K2NaLiSSe (Pmm2) (-0.5% biaxial strain in the (100) plane) was studied in r²SCAN, where its volume equals 25.2 Å³ per atom.
Ta₂NbWCu₂ (Cmmm, no. 65) (same cell size and shape as Ta₂NbWRu₂) was studied in r2SCAN+SOC, where its mean density of states in a window of roughly ±0.2 eV centred on E_F equals 0.606 states/eV per atom.
WMo₅ (C2/m, no. 12) was studied in PET-OMat-S (machine-learned potential), where its volume equals 15.9 Å³ per atom.
LaPdGe₂Si (I4mm, no. 107) (under biaxial strain of +1% in the (100) plane) was studied in MACE-MPA-0 (machine-learned potential) (remark: without LO-TO splitting), where its highest-frequency Γ mode without LO–TO splitting equals 296 cm^-1.
TlInS2-II (R-3m) was studied in GGA-PBEsol, where its softest optical mode frequency at q = 0 (negative if unstable) equals 46.79 cm^-1, its directionally averaged lattice thermal conductivity κ_L at 300 K equals 1.260 W/(m·K), its κ_L perpendicular to c at 300 K equals 1.362 W/(m·K), its phonon thermal conductivity along the c-axis at 300 K equals 1.054 W/(m·K) and its orientation-averaged phonon thermal conductivity at 300 K for isotopically pure material equals 1.261 W/(m·K).
Y2Ag (I4/mcm) was studied in GGA-PBEsol, where its softest optical mode frequency at q = 0 (negative if unstable) equals 63.06 cm^-1.
AlB2-type TaB₂ was studied in N12, where its mean density of states in a window of roughly ±0.4 eV centred on E_F equals 0.342 states/eV per atom.
Within revTPSS, GaAl₂N₂Sb (I-4m2, no. 119) (remark: doubtful: it includes the strain energy of another functional's geometry) is found to have a ΔH_f of -0.30 eV/atom.
Mg2AsP7 (P1) (+2% biaxial strain in the (001) plane) was studied in HSE, where its volume equals 20.7 Å³ per atom.
KLaBaF₆ (P3, no. 143) was studied in HSE, where its electron band mass equals 0.64 m_e.
HgSbP (Cm, no. 8) was studied in rVV10, where its theoretical bandgap energy equals 0.00 eV.
Within r²SCAN, SrAl₂O₄ (Pnma, no. 62) (at a pressure of 5 GPa) is found to have a unit-cell edge length a of 9.141 angstrom, a b-axis lattice constant of 2.886 angstrom, a c-axis lattice parameter of 10.51 angstrom, a crystallographic density D_x of 4.927 g/cc, an avg. NN distance r_NN of 1.985 angstrom and a shortest Sr–neighbor distance in the first coordination shell of 2.409 angstrom.
Na₂InSbI₅Br (P1, no. 1) was studied in LDA, where its mixing energy relative to Na₂InSbI₆ and Na₂InSbBr₆ in the R3 structure equals 2.922 meV/atom.
Within BEEF-vdW, Y₂HfAs₃ (P-3m1, no. 164) is found to have a ΔH_f of -1.32 eV/atom.
Within GGA-PBEsol, Pb₂SnSe₃ (P2₁/m, no. 11) is found to have a softest optical mode frequency at q = 0 (negative if unstable) of 35.90 cm^-1.
Within r²SCAN, YTeF (P6₃mc, no. 186) is found to have an ε_s of 14.4.
NaLaRuH₆ (F-43m, no. 216) was studied in r²SCAN, where its volume equals 10.8 Å³ per atom.
HfRuIrAl (F-43m, no. 216) was studied in HSE, where its theoretical bandgap energy equals 0.63 eV.
Within HSEsol, In₃Al₂As₂Sb₃ (R3m, no. 160) is found to have a volume of 29.2 Å³ per atom.
Within HSE, Sr₂CdO₃ (Imm2, no. 44) (under biaxial strain of +2.4% in the (001) plane) is found to have a theoretical smallest direct gap of 2.979 eV, a strain energy E_s of 10.40 meV/atom and an average of the two in-plane principal stresses (tension taken as positive) of 4.236 GPa.
Within r2SCAN+D3(BJ), Al₂Si₂AsP (Cm, no. 8) is found to have a ΔH_f of -0.38 eV/atom.
Within r²SCAN, SrZrSO₆ (P312, no. 149) (+2.4% shear, axes [11-20] and [0001]) is found to have an ε_s of 17.4.
Within HISS, HgRhF₆ (R-3, no. 148) is found to have a theoretical bandgap energy of 3.40 eV.
MgGeO₃ (C2/m, no. 12) was studied in HSE, where its theoretical bandgap energy equals 4.78 eV. As measured, MgGeO3 (Pbca) has an optical gap of 5.68 eV (polycrystal, 295 K, diffuse reflectance).